DFT results

trigonal Ta₃RuS₇Se (space group P3m1) by GGA-PBE => density of states within about 0.4 eV of the Fermi energy 0.619 states/eV per atom
tetragonal gallium antimonide (GaSb) (space group P4/mmm), at 1.5 GPa by PET-OMAD-S (machine-learned potential) => cell volume per atom 22.2 Å3/atom
Sn4CdSTe4 (space group R3m) by SevenNet-0 (machine-learned potential) => lowest zone-center optical phonon frequency (negative if imaginary) -75.03 cm-1
orthorhombic ZrSi₂O₆ (space group C222) by r²SCAN (remark: doubtful) => reciprocal of the direction-averaged inverse hole effective mass 1.914 m₀
Sr2HfPbO6 (space group P4/mmm), at 6 GPa by r²SCAN => theoretical bandgap 2.82 eV
HfNbSi2O8 (space group P2), -2.4% uniaxial strain along [100] by PET-OMAD-S (machine-learned potential) => strain energy E_s 3.213 meV/atom, tension-positive uniaxial stress -4.027 GPa
In4PAs3 (space group R3m) by GFN1-xTB (tight binding) => Voigt–Reuss–Hill shear modulus 15.70 GPa, VRH Young's modulus 43.07 GPa, elastic stiffness coefficient c11 80.79 GPa, elastic stiffness coefficient c12 45.69 GPa, elastic stiffness coefficient c13 40.92 GPa, elastic stiffness coefficient c33 86.99 GPa
trigonal GeBi₃SbS₇ (space group P3m1) by LDA => cell volume per atom 23.1 Å3/atom
GeSn4 (space group R-3m), -1.2% uniaxial strain along [010] by GFN1-xTB (tight binding) => cell volume per atom 31.7 Å3/atom
rhombohedral CrFe₃O₆ (space group R3) by GGA-PBE => formation energy from the elements -1.42 eV atom⁻¹
SrCuNiAs2 (space group I-4m2) by GGA-PBE => density of states within about 0.2 eV of the Fermi energy 0.446 states/eV per atom
monoclinic AuCu₃Ge₄ (space group P2/m), +1.5% uniaxial strain along [100] by LDA => theoretical bandgap 0.00 eV
orthorhombic Ca₂ZnF₆ (space group Immm) by rev-vdW-DF2 (remark: doubtful: it includes the strain energy of another functional's geometry) => formation energy from the elements -3.41 eV atom⁻¹
hexagonal ZrTaN₂ (space group P-6m2) by PET-MAD-S 1.6 (machine-learned potential) => lowest zone-center optical phonon frequency (negative if imaginary) 153.6 cm-1
V2TaNbO8 (space group Immm), spins ferromagnetic by GGA-PBE => formation energy from the elements -2.55 eV atom⁻¹
trigonal B₃PSb₂ (space group P3m1), +2% biaxial strain in the (0001) plane by HSE06+D3(BJ) => theoretical bandgap 1.15 eV
tetragonal ordered Al₀.₅Ga₀.₅ (space group P4/mmm), at 4 GPa by GGA-PBE => Fermi velocity averaged over the Fermi surface 14.97 10⁵ m/s
tetragonal Ag₂CdSiSe₄ (space group I-4) by PET-MAD-S 1.6 (machine-learned potential) => formation energy from the elements -0.45 eV atom⁻¹
rhombohedral strontium nitride chloride (Sr₂NCl) (space group R-3m), -4.5% biaxial strain in the (0001) plane by LAK => strain energy E_s 39.39 meV/atom, average in-plane stress (tensile positive) -6.094 GPa
anti-Ruddlesden-Popper Sr₄P₂O (space group I4/mmm) by SevenNet-0 (machine-learned potential) => formation energy from the elements -1.55 eV atom⁻¹
rhombohedral ordered Sn₀.₅Ge₀.₅S (space group R-3m) by MACE-MPA-0 (machine-learned potential) => bulk elastic modulus 65 GPa
orthorhombic RhCo₂Ni (space group Pmm2) by PET-OMat-S (machine-learned potential) => Voigt–Reuss–Hill shear modulus 95.47 GPa, VRH Young's modulus 237.4 GPa, ν_H 0.243, longitudinal wave speed c_L in a polycrystal 5.351 km/s, shear sound speed (polycrystalline) 3.116 km/s, Θ_D (elastic) 452.1 K
trigonal Al₄TaC₄ (space group P-3m1) by LAK => density of states within about 0.4 eV of the Fermi energy 0.090 states/eV per atom
vacancy-ordered double perovskite cesium hexaiodoplatinate, +2.4% biaxial strain in the (001) plane, other dimensions held by HSE06@PBE => theoretical bandgap 1.37 eV; vs observed: unstrained Cs2PtI6 (Fm-3m): band gap = 1.3 eV (powder, experimental gap)
trigonal Ga₃N₂P (space group P3m1) by RPBE => density of states within about 0.2 eV of the Fermi energy 0.071 states/eV per atom
In4P2AsSb (space group R3m) by PET-OMat-S (machine-learned potential) => lowest zone-center optical phonon frequency (negative if imaginary) 34.05 cm-1
trigonal Fe₃CoNi₂ (space group P3m1) by EAM (force field) => elastic stiffness coefficient c44 38.49 GPa, ν_H 0.359, longitudinal wave speed c_L in a polycrystal 4.814 km/s, shear sound speed (polycrystalline) 2.260 km/s, Θ_D (elastic) 337.4 K
rhombohedral Nb₂CGe (space group R-3m) by r²SCAN => theoretical bandgap 0.00 eV; vs observed: Nb2CGe (P63/mmc): band gap = 0 eV (a metal, no gap)
Ti2TaNbCo8 (space group R3m), at 2.5 GPa by GGA-PBEsol => volumetric strain -0.977 %
Ge2Ga2Te5 (space group P-3m1), +2.4% biaxial strain in the (0001) plane, other dimensions held by r2SCAN+rVV10 (remark: doubtful: the k-mesh, or the interpolation on it, may be too coarse) => density of states within about 0.2 eV of the Fermi energy 0.304 states/eV per atom
TaWS₂Se₂, two-dimensional structure by GGA-PBEsol => avg. NN distance r_NN 2.463 Å, out-of-plane distance between the outermost atoms 3.358 Å, cell length a 3.291 Å, b 5.705 Å, average nearest-neighbor distance at the 6-coordinate Ta site 2.521 Å
orthorhombic B₃N₂As (space group Imm2) by GGA-PBEsol => density of states within about 0.2 eV of the Fermi energy 0.022 states/eV per atom